Q: What does r²SCAN0 give for BiAlCd₂O₆ (space group R3)?
A: The computed direct band gap is 2.909 eV.

Q: What does DSH give for NbLi₃S₃Te (space group R3m)?
A: The computed direct band gap is 4.596 eV.

Task: estimate the CAM-B3LYP result for Rb₂TeO₂F₄ (space group I4/m).
Answer: computed direct band gap 8.516 eV

Q: What does B1WC give for TiHfZnMgN₄ (space group P2/m) (under biaxial strain of +2.4% in the (001) plane, other dimensions fixed)?
A: The computed direct band gap is 1.867 eV.

Task: estimate the MS2 result for Al₂CuAgTe₄ (space group I-4).
Answer: computed direct band gap 1.466 eV

Task: estimate the HSE result for AlCd₂LiSe₄ (space group I-4) (under an applied pressure of 8 GPa).
Answer: computed direct band gap 3.090 eV

Task: estimate the vdW-DF-cx result for Ag₆AsPS₈ (space group Pm) (ε = -2.4% along [100], all other strain components zero).
Answer: computed direct band gap 0.832 eV

Task: estimate the r²SCAN result for TlSr₂NaCl₆ (space group R3).
Answer: computed direct band gap 4.821 eV

Task: estimate the PBEsol+D3 result for wurtzite cadmium selenide (ε = +1.5% along [11-20], all other strain components zero).
Answer: computed direct band gap 0.438 eV
As measured, unstrained CdSe (P63mc) has a band gap of 1.8 eV (295 K).

Q: What does r²SCAN give for PbZr₃Ba₄O₁₂ (space group Im-3m) ([111] axis strained uniaxially by +1.6%)?
A: The computed direct band gap is 2.762 eV.

Task: estimate the HSEsol result for rock-salt NaF (space group Fm-3m) (+1.5% biaxial strain in the (111) plane).
Answer: computed direct band gap 8.391 eV
As measured, unstrained NaF (Fm-3m) has a band gap of 11.5 eV.

Task: estimate the TPSS result for Al₃B₂As₅ (space group Imm2).
Answer: computed direct band gap 0.893 eV

Q: What does GGA-PBEsol give for ScGa4N5 (space group I-4m2) (on the lattice of ScAl4N5)?
A: The computed direct band gap is 2.337 eV.

Task: estimate the GGA-PBEsol result for Al₃PSb₂ (space group P3m1) ([0001] axis strained uniaxially by -1.6%).
Answer: computed direct band gap 0.235 eV

Task: estimate the MGGAC result for MoZn₃O₆ (space group R3) ((0001) biaxial strain, ε = -1%).
Answer: computed direct band gap 2.148 eV

Q: What does WC give for GaScRb₂Br₆ (space group R-3)?
A: The computed direct band gap is 2.346 eV.

Task: estimate the MGGAC result for orthorhombic Cu₂ZnSiS₄.
Answer: computed direct band gap 2.192 eV
In experiments on it, the smallest direct gap is 3.39 eV (wurtz-stannite, single crystal, E perpendicular to c, extrapolated to 0 K, piezoreflectance).

Task: estimate the HSE result for wurtzite magnesium selenide ([1-100] axis strained uniaxially by +0.75%).
Answer: computed direct band gap 3.612 eV, strain energy Es 0.234 meV per atom and tension-positive uniaxial stress 0.363 GPa
When unstrained MgSe (zinc blende, F-43m) is measured, the band gap is 4.05 eV (300 K).

Q: What does SOGGA11-X give for CsHO (space group Cmc2₁) (constrained to the RbHO lattice)?
A: The computed direct band gap is 7.338 eV.

Task: estimate the r²SCAN+rVV10 result for Zn₂Mg₃Te₅ (space group I-4m2).
Answer: computed direct band gap 2.244 eV

Task: estimate the HSE result for GeSi₂ (space group P3m1) ([0001] axis strained uniaxially by +1.2%).
Answer: computed direct band gap 2.039 eV

Task: estimate the DD-RSH-CAM result for lime (calcium oxide) ((111) biaxial strain, ε = -1.6%).
Answer: computed direct band gap 7.542 eV
When unstrained CaO (NaCl type, Fm-3m) is measured, the smallest direct gap is 6.88 eV (single crystal, 2 K, direct gap at X point).

Task: estimate the HSE result for CuBiOTe (space group P4/nmm) (+1.5% uniaxial strain along [100]).
Answer: computed direct band gap 0.610 eV, strain energy Es 1.450 meV per atom and tension-positive uniaxial stress 1.590 GPa

Q: What does HISS give for AuCuSc2Te4 (space group I-42m) (on the lattice of AuCuIn2Te4)?
A: The computed direct band gap is 1.891 eV.